DFT results

As2F8KRb [C2] by BEEF-vdW => atomic volume 19.7 Å³ per atom
CSe2TaV [P3m1] by rVV10 => atomic volume 16.7 Å³ per atom
AuBa2Sr [Amm2] by MACE-MPA-0 (machine-learned potential) => atomic volume 48.0 Å³ per atom
mercury(II) metavanadate (HgV2O6) [C2/m] by HSE06 => atomic volume 15.0 Å³ per atom [measured: HgV2O6 (Pbca): volume = 11.81 Å³/atom (diffraction)]